First-principles data

Q: What does SevenNet-l3i5 (machine-learned potential) give for Sc2O (P-3m1)?
A: The bulk modulus K is 105 GPa.

Task: estimate the HSE06 hybrid DFT result for Mn2NiGaN (P4/mmm).
Answer: calculated band gap 0.00 eV

Q: What does r2SCAN meta-GGA give for CaBi2SiO6 (R3)?
A: The conduction-band effective mass is 0.74 mₑ.

Q: What does mBEEF give for Fe2PtAgNi4 (P4/mmm) (remark: doubtful: it includes the strain energy of another functional's geometry)?
A: The ΔHf is -0.06 eV/atom.

Task: estimate the HSE12 result for Gd2Si2O7 (C2/m).
Answer: volume per atom 13.4 A^3/atom
Measurements on Gd2Si2O7 (P-1) find a volume of 12.29 Å³/atom (diffraction).

Q: What does r2SCAN meta-GGA give for Pb3CdSnTe5 (R3m) (R3m ordering, 21% unlike pairs)?
A: The volume per atom is 32.9 A^3/atom.

Task: estimate the HSE06 hybrid DFT result for BaSnScNbO6 (R3m).
Answer: calculated smallest valence-to-conduction band gap at the same k-point 3.320 eV

Task: estimate the MS-B86bl result for Hf6Bi2As (P-62m) (fixed Hf6Sb2As cell).
Answer: density of electronic states g(E) within roughly 0.2 eV on either side of the Fermi level 0.670 states/eV per atom

Q: What does r2SCAN meta-GGA give for fluorite-type LaH2?
A: The density ρ is 5.145 g/cm^3, the average distance from each atom to its closest neighbor is 2.454 Å, the unit-cell edge length a is 5.666 Å and the average nearest-neighbor distance at the 4-coordinate H site is 2.454 Å.
In the lab, it shows a density of 5.14 g/cm³ (fcc) and a = 5.663 Å (cubic, 0 K).

Q: What does SCAN+rVV10 give for ordered InTe0.5Se0.5 (Fmmm) (-2.25% biaxial strain parallel to (010))?
A: The volume per atom is 29.2 A^3/atom.

Q: What does DFT (PBEsol) give for In4SbSe3 (I4/mmm) (-0.5% biaxial strain parallel to (001))?
A: The volume per atom is 25.0 A^3/atom.

Task: estimate the DFT (PBEsol) result for La2Ni2In (P4/mbm) (+2.4% biaxial strain parallel to (100)).
Answer: density of electronic states g(E) within roughly 0.2 eV on either side of the Fermi level 0.714 states/eV per atom, energy relative to the unstrained structure 7.038 meV atom⁻¹ and ⟨σ∥⟩ (tension positive) 2.090 GPa